crystal; symmetry; case; functional; remark; result; experiment
Ir5Ni; Amm2; at 4 GPa; DFT-PBEsol; -; density of electronic states g(E) within roughly 0.2 eV on either side of the Fermi level 1.314 states/eV per atom; -
TiSn3TeS7; Pm; -; r2SCAN+D3(BJ); -; average volume per atom 23.6 Å^3/atom; -
gamma-Cu3Sn; Fm-3m; at 4 GPa; MACE-MPA-0 (machine-learned potential); -; average volume per atom 14.0 Å^3/atom; Cu3Sn (Cmcm) at ambient pressure: volume = 14.29 Å³/atom (293 K, diffraction)
Fe3Ni; P6_3/mmc; at p = 8 GPa; DFT-PBEsol; -; magnetization M 0.72 μB per atom; -
IrAgCu2; P2/m; -; MACE-MPA-0 (machine-learned potential); -; minimum optical phonon frequency ω_min at the Γ point (imaginary modes negative) 55.77 cm-1; -
Gd2CN2O2; P-3m1; -; DFT-PBEsol; -; average volume per atom 14.2 Å^3/atom; -
C7H5NO5; P-1; +1.5% biaxial strain parallel to (001); PET-OMat-S+D3(BJ) (machine-learned potential); -; average volume per atom 10.0 Å^3/atom; unstrained C7H5NO5 (P-1): volume = 10.21 Å³/atom (298 K, diffraction)
ZrTiTe4; P2/m; +1% uniaxial strain along [001]; rSCAN; -; calculated energy band gap 0.00 eV; -
C2CdN2Se2; P21/c; -; HSE06+D3(BJ); -; average volume per atom 19.7 Å^3/atom; -
Al3VO7; R3m; -; PET-MAD-S 1.6 (machine-learned potential); -; average volume per atom 11.0 Å^3/atom; -
ordered Hf0.5Zr0.5CoPtZn; P-4m2; at the lattice parameters of HfZrCo2Ni2Zn2; DFT-HSE06; -; "density of electronic states g(E) within roughly 0.2 eV on either side of the Fermi level 0.223 states/eV per atom; electron spin polarization in an energy window around E_F 94.00 %; maximum site-projected spin moment 1.516 μB"; -
NbNi7; Fm-3m; -; DFT-PBEsol; -; minimum optical phonon frequency ω_min at the Γ point (imaginary modes negative) 114.8 cm-1; -
LiSeAsS; Cm; +1% biaxial strain parallel to (100); PBEsol+D3(BJ); doubtful; harmonic mean of the directional hole effective masses 0.340 m_e; -
ZrRh4Ga3; R-3m; -; DFT-PBEsol; -; average volume per atom 14.4 Å^3/atom; -
ordered Sc0.25In0.25Al0.5N; C2/m; -; DFT-HSE06; -; calculated E_g^dir 3.288 eV; -
ordered Hf0.5Ti0.5Si2; F222; ε_biax = +2.4% in the (001) plane, all other strains zero; DFT-r2SCAN; doubtful; energy relative to the unstrained structure 16.70 meV per atom; -
Zr10PdPt; C2/m; -; DFT-r2SCAN; -; average of the 14 shortest interatomic distances from the Zr site 3.243 Å; -
Rh2NiAl4; R-3m; -3% biaxial strain parallel to (0001); SevenNet-l3i5 (machine-learned potential); -; average volume per atom 14.2 Å^3/atom; -
Lu2SSe2; Immm; -; DFT-r2SCAN; -; harmonic mean of the directional hole effective masses 0.381 m_e; -
Ca2V2Ni11Pd; I4/mmm; -; BEEF-vdW; doubtful: it includes the strain energy of another functional's geometry; E_form -0.06 eV per atom; -
BaMoSe3; Pm-3m; -; r2SCAN+rVV10; -; average volume per atom 25.3 Å^3/atom; -
CS2; Pnma; at p = 2 GPa; vdW-DF3-opt2; -; minimum optical phonon frequency ω_min at the Γ point (imaginary modes negative) 36.99 cm-1; -
Fe7Ge; I4/mmm; -; DFT-HSE06; -; "density of electronic states g(E) within roughly 0.2 eV on either side of the Fermi level 0.460 states/eV per atom; electron spin polarization in an energy window around E_F -49.12 %; maximum site-projected spin moment 3.107 μB"; -
PtAu2InBi; P3m1; -; DFT-r2SCAN; -; average volume per atom 24.6 Å^3/atom; -